[HSE06] NdTeCl, (001)-oriented film, ca. 8 Å thick: calculated band gap = 1.80 eV
[BLYP] Sc3Hf2Ti3N8 (C2/m, no. 12) (remark: doubtful: it includes the strain energy of another functional's geometry): energy of mixing ΔE_mix (reference states: Sc3Hf5N8 and Sc3Ti5N8, both in space group R-3m) = 12.57 meV atom⁻¹
[HSE06] Li2O (Pnma, no. 62): unit-cell edge length a = 5.044 angstrom, unit-cell edge length b = 3.086 angstrom, lattice constant c = 5.812 angstrom
[PBEsol] ordered Mg0.2Zn0.8Zr (P4/mmm, no. 123): elastic stiffness coefficient c33 = 118.6 GPa, elastic stiffness coefficient c44 = 72.35 GPa, Poisson's ratio (Voigt–Reuss–Hill average) = 0.321, aggregate compressional wave velocity VP = 4.911 km/s, speed of sound (shear waves, polycrystal) = 2.520 km/s, θD from elastic constants = 317.7 K
[SOGGA] Zr4NbZn3 (P4/mmm, no. 123) (remark: doubtful: it includes the strain energy of another functional's geometry): formation energy from the elements = -0.20 eV per atom
[SevenNet-l3i5 (machine-learned potential)] FeSi4As4 (P1, no. 1): cell volume per atom = 18.4 Å³/atom
[HSE06] ordered In0.75Al0.25N (Pmm2, no. 25), neutral Al vacancy (V_Al), 32 atoms/cell: calculated maximum bandgap in the neighbourhood of the Fermi energy = 0.571 eV, calculated HOMO-LUMO energy gap ΔEHL = 0.571 eV, total spin moment per cell = 3 μ_B, max. atomic spin moment ms = 0.594 μ_B
[PET-OMat-S (machine-learned potential)] CdNiF4 (Cmmm, no. 65), (100) slab, film thickness 10.4 Å: surface formation energy = 0.61 J m-2
[LDA] Y5Ni2As (Fmmm, no. 69), neutral Y vacancy (V_Y) (3-fold site), 32-atom cell, chemical potentials of the pure elements (remark: doubtful: it includes the strain energy of another functional's geometry): E_form = 1.76 eV
[HSE06] MgY2Te4 (C2/m), (010) surface, 8.5 Å film: electron affinity = 3.64 eV
[PET-OMAD-S (machine-learned potential)] ZrPdAg (P63/mmc, no. 194): elastic stiffness coefficient c44 = 32.81 GPa, Poisson's ratio (Voigt–Reuss–Hill average) = 0.408, aggregate compressional wave velocity VP = 4.263 km/s, speed of sound (shear waves, polycrystal) = 1.682 km/s, θD from elastic constants = 218.3 K
[r2SCAN] RbKAuBr4 (Pmmm, no. 47): cell volume per atom = 36.0 Å³/atom
[r2SCAN+rVV10] Nb8Mn (I4/mmm, no. 139), (100) slab, film thickness 4.8 Å: electron work function = 3.76 eV
[HISS] Rb2CdF2Cl2 (I4/mmm), (100) surface, 11.4 Å film: electron affinity = 1.74 eV
[r2SCAN] Bi2Si3O9 (P63/m, no. 176), Y at the Bi position (Y_Bi), site fraction 1/4: ΔE_sub = -6.06 eV
[vdW-DF-C09] Hf3Co2Au3 (P-62m, no. 189), (10-10) slab, film thickness 6.0 Å: electronic DOS in a window of about ±0.2 eV centered on the Fermi energy = 0.674 states/eV per atom
[HSE06] CdO (P63/m, no. 176), (0001) slab, film thickness 3.7 Å: average nearest-neighbour interatomic distance = 2.042 angstrom, film thickness measured between the outermost atomic centers = 1.948 angstrom, shortest nearest-neighbor distance = 2.042 angstrom
[LDA] BaRhIn2, (001)-oriented film, ca. 8 Å thick: electronic DOS in a window of about ±0.2 eV centered on the Fermi energy = 0.535 states/eV per atom
[SOGGA11] FeCo6Ge (P-6m2, no. 187): electronic DOS in a window of about ±0.4 eV centered on the Fermi energy = 1.463 states/eV per atom, spin polarisation of the electronic states near the Fermi level = -22.95 %, max. atomic spin moment ms = 2.213 μ_B
[r2SCAN+SOC] LuCuAl (P-62m, no. 189), (10-10) slab, film thickness 12.1 Å (remark: doubtful): electronic DOS in a window of about ±0.2 eV centered on the Fermi energy = 0.544 states/eV per atom
[PBEsol] Ta2NbMoCo12 (C2), neutral Ta vacancy, 32-atom cell: average displacement of first-nearest-neighbor atoms away from the defect site = -0.085 angstrom, largest host-atom relaxation distance = 0.135 angstrom
[MACE-MPA-0 (machine-learned potential)] WVO4 (Pbcn, no. 60) (remark: not the ground state): lowest optical phonon frequency at Γ (imaginary shown as negative) = -194.5 cm^-1
[PBEsol] rhombohedral WSc₆O₁₂ (R-3, No. 148), sodium at the scandium position, 8.33% Na-doped: calculated maximum bandgap in the neighbourhood of the Fermi energy = 2.629 eV, calculated HOMO-LUMO energy gap ΔEHL = 0.176 eV
[LDA] IrPd3Ge2Si2 (Pm), As substituting for Ge (site 2 of 2), 25% As: electronic DOS in a window of about ±0.4 eV centered on the Fermi energy = 0.292 states/eV per atom
[r2SCAN] BaSr2CaSb2O (I4mm), (100) surface, 7.4 Å film: electron work function = 3.04 eV
[r2SCAN] Hf2Nb2VC5 (R3m, no. 160): electronic DOS in a window of about ±0.4 eV centered on the Fermi energy = 0.327 states/eV per atom
[PBEsol+D3(BJ)] MgBe2S3 (Cc, no. 9), (010) slab, film thickness 5.5 Å (remark: doubtful: it includes the strain energy of another functional's geometry): surface formation energy = 0.94 J m-2
[evGW@r2SCAN] cubic BaZrO3 (Pm-3m), Si substituting for O, 8.33% Si (remark: doubtful): calculated maximum bandgap in the neighbourhood of the Fermi energy = 1.892 eV [expt.: undoped BaZrO3 (cubic perovskite, Pm-3m): band gap = 4.8 eV (powder, UV-visible spectroscopy)]
[r2SCAN] Y3AuAl3Ge2 (P-62m, no. 189), (10-10) slab, film thickness 6.0 Å: electron work function = 2.95 eV
[PET-OMAD-S (machine-learned potential)] V2Al3 (C2/m): G_VRH = 78.42 GPa, Hill Young's modulus EH = 195.3 GPa, Poisson's ratio (Voigt–Reuss–Hill average) = 0.245
[HSE06] CsC (Pnma, no. 62), P at the C position (P_C) (6-fold site), site fraction 1/16: calculated maximum bandgap in the neighbourhood of the Fermi energy = 2.233 eV, calculated HOMO-LUMO energy gap ΔEHL = 1.097 eV, total spin moment per cell = 1 μ_B, max. atomic spin moment ms = 0.255 μ_B
[HSE06] Y2Rh3Au (R-3m), Pd substituting for Au, 1 in 4: ΔE_sub = -0.39 eV